{"formula": "Ca4Al6O12(SO4)", "sg": "I-4, no. 82", "xc": "DFT (r2SCAN)", "ordinary index of refraction n_o (E ⊥ c)": 1.573, "n_c": 1.572, "lab value": "Ca4Al6O12(SO4) (phase not stated): refractive index = 1.568 (at 589 nm, only one index listed); Ca4Al6O12(SO4) (cubic): refractive index = 1.568"}
{"formula": "CsSmSiS4", "sg": "P212121, no. 19", "xc": "DFT (r2SCAN)", "refractive index n_a (E ∥ a)": 2.165, "refractive index for light polarized along the b axis": 2.123, "n_c": 1.954}
{"formula": "Zn4V2O9", "sg": "P21", "xc": "DFT (r2SCAN)", "refractive index n for polarisation along θ = 71° from z, φ = 180° from x": 2.046, "refractive index for light polarized along the b axis": 2.056, "refractive index n for polarisation along θ = 19° from z, φ = 0° from x": 2.094}
{"formula": "PtS2", "sg": "P63mc", "xc": "DFT (r2SCAN)", "ordinary index of refraction n_o (E ⊥ c)": 3.865, "n_c": 2.741}
{"formula": "NH4AgWS4", "sg": "I-4", "xc": "DFT (r2SCAN)", "ordinary index of refraction n_o (E ⊥ c)": 2.153, "n_c": 2.414}
{"formula": "NH4BAsO4F", "sg": "Cc, no. 9", "xc": "r2SCAN and r2SCAN+rVV10", "refractive index n for polarisation along θ = 13° from z, φ = 0° from x": 1.569, "refractive index n for polarisation along θ = 77° from z, φ = 180° from x": 1.592, "refractive index for light polarized along the b axis": 1.605}
{"formula": "ordered CdSe0.25S0.75", "sg": "R3m, no. 160", "xc": "DFT (r2SCAN)", "ordinary index of refraction n_o (E ⊥ c)": 2.403, "n_c": 2.394, "lab value": "CdSe0.25S0.75 (alloy, P63mc): refractive index = 2.32 (film, transmission)"}
{"formula": "Se2S", "sg": "P21", "xc": "r2SCAN and r2SCAN+rVV10", "refractive index for light polarized along the b axis": 2.256, "refractive index n for polarisation along θ = 85° from z, φ = 180° from x": 2.617, "refractive index n for polarisation along θ = 5° from z, φ = 0° from x": 3.295}